Simulation summary

(010) Al2 Bi3 Ga1 surface (Imm2), 20.2 Å slab by DFT-PBEsol → valence band maximum below the vacuum level 4.25 eV
beta-Si3N4 (P63/m), (0001) surface, 7.3 Å film by PBEsol+D3(BJ) → valence band maximum below the vacuum level 5.81 eV
(11-20) Cd1 Se1 Te1 Zn1 surface (R3m), 4.4 Å slab by DFT-PBE → valence band maximum below the vacuum level 5.60 eV
Bi1 Sb1 Se1 Te2 (C2/m), isolated sheet, 2 layers thick by BLYP+D3(BJ) → valence band maximum below the vacuum level 4.71 eV
(100) CdSb-type ZnSb surface, 9.4 Å slab by DFT-PBE → valence band maximum below the vacuum level 4.76 eV
Cd1 Mg3 O8 Sn4, isolated sheet by WC (remark: doubtful) → valence band maximum below the vacuum level 5.17 eV
(11-20) Cd1 Li2 P2 Zn1 surface (R3m), 6.3 Å slab by DFT-PBEsol → valence band maximum below the vacuum level 4.39 eV
beta-GaS (P63/mmc), isolated sheet, 3 layers thick by PBE+D3(BJ) → valence band maximum below the vacuum level 5.85 eV [observed: GaS (P63/mmc): ionisation energy = 6.5 eV]
CdCl2 (R-3m), sheet, 1 layer by PBE+D3(BJ) → valence band maximum below the vacuum level 7.98 eV
Ga1 Se1 (P-6m2), isolated sheet, 4 layers thick by r2SCAN+D3(BJ) → valence band maximum below the vacuum level 5.44 eV [observed: Ga1 Se1 (P-6m2): ionisation energy = 5.4 eV (ultraviolet photoemission in ultrahigh vacuum)]
Al1 B1 P2, isolated sheet by PBE+D3 → valence band maximum below the vacuum level 5.19 eV
GeBi2S2Te2 (R3m), sheet, 1 layer by DFT (LDA) (remark: doubtful) → valence band maximum below the vacuum level 5.47 eV